Computed values

compound  space group  case  theory  remark  result  experiment
rhombohedral MgSiAs2  R-3m  -  PBE  -  enthalpy of formation -0.1 eV atom⁻¹  -
tetragonal NbP  I41md  +1.5% strain applied along the [001] axis  PBEsol  -  volume per atom 16 Å^3/atom  -
cubic Co4N  P-43m  -  PBEsol  -  density of states within about 0.2 eV of the Fermi energy 1.193 states/eV per atom; degree of spin polarisation around E_F -31.65 %; maximum site-projected spin moment 1.063 Bohr magnetons  Co4N (Pm-3m): ordered moment 1.48 μB (film, for Co, 300 K, XMCD)
rhombohedral CoCO3  R-3c  at the lattice parameters of MnCO3  PBE  -  lowest ω_opt(Γ) (< 0 if imaginary) 107.8 1/cm  -
P-AlTi3C  -  -  PBEsol  -  enthalpy of formation -0.6 eV atom⁻¹  -
monoclinic H2CdSiO4  Pm  -  PBE  doubtful: it includes the strain energy of another functional's geometry  enthalpy of formation -1.5 eV atom⁻¹  -
Co3NiC2  Pm  +2.4% biaxial strain in the (001) plane, other dimensions held  PBEsol  -  calculated energy band gap 0.0 eV  -
monoclinic WTa3C4  C2/c  -  RPBE  doubtful: it includes the strain energy of another functional's geometry  energy difference ΔE with respect to the C2/m arrangement having 46% dissimilar-atom pairs 2.016 meV/atom  -
tetragonal SrEuSe2  P4/mmm  -  SevenNet-0 (machine-learned potential)  -  volume per atom 30 Å^3/atom  -
monoclinic AlInBN3  Cm  -  PET-OMAD-S+D3(BJ) (machine-learned potential)  -  lowest ω_opt(Γ) (< 0 if imaginary) 167.8 1/cm  -
litharge (PbO)  -  -  HSE06  -  calculated energy band gap 2.0 eV  band gap 1.96 eV (α, direct)
tetragonal Zn5Se2Te3  I-4m2  +1.5% strain applied along the [001] axis  PBE  -  cell parameter a 4.234 Å; lattice parameter c 30.35 Å; crystallographic density D_x 5.295 g/cm3; mean nearest-neighbour distance 2.582 Å; minimum first-shell distance around Se 2.533 Å; first-shell Se bond distance (max.) 2.534 Å  -